DFT (PBE) predicts that HfTiW2N4O4 (Cm) has a heat of formation of -1.72 eV atom⁻¹.

GW (G0W0 from PBEsol) gives 2H-GeSi a theoretical minimum direct band gap of 0.947 eV.

DFT-LDA gives rock-salt VH (Fm-3m) an average volume per atom of 7.2 Å³/atom.

r2SCAN+rVV10 gives Fe4STe3 (I4mm, tetragonal) a magnetic moment of 1.20 μB/atom.

DFT (PBE) gives Mn2FeCo (Pmmm) a magnetic moment of 1.63 μB/atom.

DFT (PBE) gives As2BMn4 (P-62m, hexagonal) a magnetic moment of 1.24 μB/atom.

DFT (PBEsol) gives Zr2MoN3 (P-3m1) (-2% biaxial strain in the (0001) plane) an average volume per atom of 10.9 Å³/atom.

DFT (r2SCAN) predicts that Al2O6SrTi (I-42m, tetragonal) has a conduction-band effective mass of 1.43 m_0.

DFT-LDA gives GeSi2Sn (Pmm2, orthorhombic) a softest optical mode frequency at q = 0 (negative if unstable) of 75.62 1/cm.

DFT-LDA predicts that a sheet of BiS6Sb3 (remark: doubtful) has a valence band maximum below the vacuum level of 6.24 eV.

WC gives BaF6Pb (R-3m, rhombohedral) an average volume per atom of 15.8 Å³/atom. In experiments on it, the volume is 15.08 Å³/atom (diffraction).

vdW-DF-C09 gives 2H-SiC (P63mc) (started as wurtzite) an E − E(R3m) of 5.51 meV atom⁻¹.

MS2 predicts that Hf3V2N5 (R-3m) (+2% biaxial strain in the (0001) plane) has an electronic density of states near the Fermi level (within about 0.2 eV) of 0.518 states/eV per atom.

GFN1-xTB (tight binding) gives B2NP (R3m) (+2% biaxial strain in the (0001) plane, other dimensions held) an energy difference ΔE with respect to the unstrained lattice of 10.82 meV atom⁻¹ and a mean in-plane stress σ∥ (positive = tensile) of 9.545 GPa.

PBE+D3 gives AuInO4Zn (R3m, rhombohedral) (remark: doubtful: it includes the strain energy of another functional's geometry) a heat of formation of -0.85 eV atom⁻¹.

DFT (PBEsol) predicts that AgMg2Pd (P4/mmm, tetragonal) (remark: without LO-TO splitting) has an ω_max(Γ) of 286 1/cm.

DFT (PBEsol) gives O4SiTi (Cmmm, orthorhombic) (-2.25% equibiaxial strain in (010)) a softest optical mode frequency at q = 0 (negative if unstable) of 124.7 1/cm.

r2SCAN+D3(BJ) predicts that GaTe (R3m, rhombohedral) has a heat of formation of -0.42 eV atom⁻¹. In experiments on GaTe (C2/m), the formation enthalpy is -78.8 kJ/mol, or -0.40835 eV/atom (298 K, calorimetry).

SevenNet-l3i5 (machine-learned potential) gives AuCu9In2 (P3m1) a C44 of 32.18 GPa.

r2SCAN+rVV10 predicts that MoTi (Pm-3m, cubic) (remark: doubtful: it includes the strain energy of another functional's geometry) has an E − E(Pmm2) of 69.59 meV atom⁻¹.

DFT (r2SCAN) gives CuPt-ordered As2GaIn an aggregate shear-wave velocity VS of 2.562 km/s and a Debye temperature ΘD from the average sound velocity of 287.6 K.

PBE+D3(BJ) predicts that In4TeSe2S (P3m1) (-3.6% uniaxial strain along [1-100]) has a lattice parameter a of 3.975 Å, a length of lattice vector c of 16.77 Å, a crystal density of 5.490 g cm⁻³, an average nearest-neighbor distance ⟨dNN⟩ of 2.660 Å, a smallest first-neighbour distance of sulfur of 2.557 Å and a maximum first-shell S–neighbour separation r_max of 2.584 Å.

SCAN predicts that BaPbTi2O6 (Amm2) has a theoretical bandgap of 2.59 eV.

DFT (PBE) predicts that Ag3Bi2ScSe6 (P-3m1, trigonal) has a heat of formation of -0.51 eV atom⁻¹.